Calculated properties

At the r2SCAN+rVV10 level, LaIBr2 [P21/m] shows a net magnetic moment μ of 0.00 Bohr magnetons per atom.
At the r2SCAN+rVV10 level, IrWO5 [P-1] shows a density of states at the Fermi energy of 0.23 per eV per atom.
At the r2SCAN+rVV10 level, Nb3InBi [I4/mmm] shows a theoretical density of 9.16 g/cc, an E_hull (compound itself excluded from the hull) of 51 meV/atom, a crystal binding energy relative to isolated atoms of 5.15 eV atom⁻¹ and a density of states at the Fermi energy of 0.54 per eV per atom.
At the r²SCAN level, a LiBaAs(11-23) slab [P-6m2] shows a γ_surf of 0.64 J/m^2.
According to r²SCAN, Ta20Os7Au3 [Amm2] has an enthalpy of formation of -0.30 eV atom⁻¹.
According to r²SCAN, BaInAlSi [P-1] has a net magnetic moment μ of 0.00 Bohr magnetons per atom.
At the r²SCAN level, SrScF5 [C2/c] shows a theoretical density of 4.41 g/cc and a crystal binding energy relative to isolated atoms of 5.72 eV atom⁻¹.
At the r²SCAN level, Ba2GeSiP4 [P2/c] shows an enthalpy of formation of -0.81 eV atom⁻¹.
According to r2SCAN+rVV10, NiGaTe2 [P3m1] has an enthalpy of formation of -0.28 eV atom⁻¹.
At the r2SCAN+rVV10 level, InS [P41212] shows a net magnetic moment μ of 0.00 Bohr magnetons per atom.
According to r²SCAN, Sr2YAlO5 [P4/mmm] has a calculated direct band gap of 3.82 eV.
According to r²SCAN, NaCrTe2 [P-3m1] (remark: the magnetic order is undecided) has a net magnetic moment μ of 0.00 Bohr magnetons per atom. Measurements on it find a saturation moment per atom of 0.65 μB (single crystal, in a saturating field, 2 K, SQUID magnetometry).
According to r²SCAN, CrNi2Ir [Pnma] has a theoretical density of 12.55 g/cc, an E_hull (compound itself excluded from the hull) of 63 meV/atom, a crystal binding energy relative to isolated atoms of 5.04 eV atom⁻¹ and a density of states at the Fermi energy of 0.95 per eV per atom.
At the r2SCAN+rVV10 level, Ir10B3Sb3 [P-1] (no spin) shows a theoretical density of 16.02 g/cc, a crystal binding energy relative to isolated atoms of 6.55 eV atom⁻¹ and a density of states at the Fermi energy of 0.472 per eV per atom.
According to diffusion Monte Carlo on cohesion (with LDA's fixed nodes, against r2SCAN), BaCaBe4P4 [Cmmm] has a DMC correction to E_coh of -0.25 eV atom⁻¹.
According to HSE06, CaCl2F8 [I422] has a calculated direct band gap of 5.34 eV.
According to HSE06, CON2S2 [C2/c] has a calculated bandgap of 1.49 eV.
At the r²SCAN level, TiWO4 [P21/m] shows a volume of 10.8 Å3/atom.
According to HSE06, MnCrTh2S6 [P21/c] has a calculated bandgap of 1.87 eV.
At the r2SCAN+U level, MnPdF4 [R-3] shows a modulus of elasticity in shear of 36 GPa and a Young's modulus of 99 GPa.
According to r²SCAN, LaFeSi2 [Cmcm] has a theoretical density of 5.60 g/cc, an E_hull (compound itself excluded from the hull) of 3 meV/atom, a crystal binding energy relative to isolated atoms of 5.06 eV atom⁻¹ and a density of states at the Fermi energy of 0.39 per eV per atom.
At the r²SCAN level, HfMoFeCo3Al2 [Pmm2] shows a volume of 13.2 Å3/atom.
At the r²SCAN level, YAuRu2O6 [P-3] (remark: the magnetic order is undecided) shows a largest local moment of 1.35 Bohr magnetons, a saturation magnetic polarisation J_s of 0.00 T, a Fermi-level spin polarization magnitude of 2 % and a ferromagnetic stabilization energy relative to the lowest competing magnetic order of -25 meV per magnetic atom.
According to r2SCAN+U+rVV10, ZnMn2UO6 [R3] has a volume of 12.0 Å3/atom.